When AgCu₂ (I4/mcm) is calculated with LDA, the cell volume per atom is 14.1 A^3/atom.

We ran r²SCAN on Y₂LuAlO (P4/mmm) (at 15 GPa) and found that its cell volume per atom is 18.0 A^3/atom.

Experimentally, unstrained Al4C3 (R-3m) has a volume of 11.42 Å³/atom (diffraction). We ran r²SCAN on rhombohedral aluminium carbide (R3̄m) (+1.5% (112̄0) biaxial strain) and found that its cell volume per atom is 11.7 A^3/atom.

Experiment gives MoNi4 (I4/m) a volume of 11.66 Å³/atom (diffraction). When MoNi4 (I4/m) is calculated with vdW-DF2, the cell volume per atom is 12.6 A^3/atom.

We ran rSCAN on ScRu₂P₂ (I4/mmm) and found that its cell volume per atom is 14.7 A^3/atom.

When NaIrTe₂ (P6₃/mmc) is calculated with r²SCAN, the cell volume per atom is 26.1 A^3/atom.

When rubidium hexafluoroantimonate (Fm3̄m) is calculated with HSE06, the cell volume per atom is 26.1 A^3/atom.

We ran PET-OMat-S (machine-learned potential) on Li₂CaSe₂ (P3̄m1) and found that its cell volume per atom is 21.4 A^3/atom.

We ran GGA-PBEsol on InGa₄Sb₅ (R3m) (at 3 GPa) and found that its cell volume per atom is 28.2 A^3/atom.

When CaHe₂SnF₆ (Fm3̄m) is calculated with r²SCAN, the cell volume per atom is 15.0 A^3/atom.

We ran r²SCAN+rVV10 on MgZr₄InC₂ (P6̄m2) and found that its cell volume per atom is 18.6 A^3/atom.

When LuSc₂N (R3̄m) is calculated with rev-vdW-DF2, the cell volume per atom is 18.6 A^3/atom.